Simulation summary

crystal	space group	system	functional	remark	result	lab value
V2InTlO8	P-1	-	PBE+U	-	lattice constant a 7.139 angstrom; b 7.156 angstrom; cell length c 7.669 angstrom	-
ordered In0.2Ga0.4Al0.4As	Cm	(001) plane strained biaxially by +1%	HSE06@PBE	-	calculated minimum vertical band gap 1.407 eV	-
Be2CaCS	P3m1	(0001) plane strained biaxially by +1.2%	DFT (PBE)	-	E_strain 2.428 meV atom⁻¹; average in-plane stress (tensile positive) 2.519 GPa	-
FeCrZr	Amm2	-	DFT (PBE)	-	total magnetic moment per atom 0.34 μB per atom	-
ordered CdS0.5Se0.5	P-4m2	[100]–[001] shear strain: +3.6%	Stillinger-Weber (force field)	without LO-TO splitting	highest phonon wavenumber at q = 0 (without LO–TO splitting) 368 cm-1	-
Pb2ZrHfO6	R3m	+0.8% uniaxial strain along [0001]	DFT (r2SCAN)	-	hole effective mass (harmonic mean over directions) 0.877 m_e; E_strain 0.379 meV atom⁻¹; applied uniaxial stress (σ > 0 for tension) 1.313 GPa	-
2H-WTe2	-	-	hybrid DFT (HSE06)	-	calculated band gap E_g 1.24 eV	WTe2 (1T', 6-layer polytype): band gap 0.06 eV (quantum spin Hall monolayer on bilayer graphene/6H-SiC, scanning tunneling spectroscopy)
TiFeLa2O6	P4/mmm	under 1.5 GPa	DFT (PBE)	-	total magnetic moment per atom 0.33 μB per atom	-
TaInK4Cl12	R-3m	(0001) plane strained biaxially by +1.5%	DFT (PBEsol)	-	E_strain 0.314 meV atom⁻¹; average in-plane stress (tensile positive) 0.322 GPa	-
SiPS3	-	2D sheet	DFT (PBE)	-	calculated band gap E_g 1.47 eV	-
W2As3	C2/m	-	rSCAN	-	mean atomic volume 17.4 A^3/atom	-
MgO	Pm-3n	-	SevenNet-0 (machine-learned potential)	-	mean atomic volume 15.0 A^3/atom	MgO (Fm-3m): volume 9.34 Å³/atom (296 K, diffraction)